DFT results

compound, space group, case, lab value, method, remark, result
Cr2OSBr2, Pmmn, -, -, r2SCAN+rVV10, -, net moment 1.00 μB per atom
Ru3Ir2Co2, R-3m, -, -, DFT (PBEsol), -, density 14.86 g/cm³; mean distance to the nearest neighbour 2.575 Å; lattice constant a 2.647 Å; lattice constant c 44.51 Å; mean distance from the Ir site to its 12 nearest neighbours 2.648 Å
Ni2CrTaO6, R3, -, -, DFT (PBEsol), -, volume 10.0 Å³ per atom
PdPt2SbTe, P2_1/m, -, -, DFT (PBEsol), -, energy of formation -0.29 eV per atom
Lu2S3, R-3m, -, -, rev-vdW-DF2, -, hole mass (harmonic mean over directions) 0.734 m_e
cubic BaSi2, -, +0.75% biaxial strain in the (001) plane, unstrained BaSi2 (P-3m1): volume 25.20 Å³/atom (diffraction), SevenNet-0 (machine-learned potential), -, volume 25.8 Å³ per atom
BiAlB2O6, C2, +2.25% shear strain between [100] and [010], -, DFT (PBEsol), doubtful, hole mass (harmonic mean over directions) 2.027 m_e
ordered In0.25Ga0.75P0.5Sb0.5, Cmm2, "+3% uniaxial strain along [100], other dimensions held", -, HSE06 hybrid DFT, -, calculated smallest direct gap 0.510 eV
TaTi7N4, P3m1, -, -, HSE06 hybrid DFT, -, energy of formation -1.36 eV per atom
C10HgMn2O10, P-1, at 1.5 GPa, -, sX-LDA, -, calculated smallest direct gap 3.380 eV
HfCrCN, P3m1, -, -, HSE06 hybrid DFT, not the ground state, calculated band gap 0.00 eV
Ta2Ti5, C2/m, -, -, SevenNet-0 (machine-learned potential), without LO-TO splitting, top optical phonon 149 cm⁻¹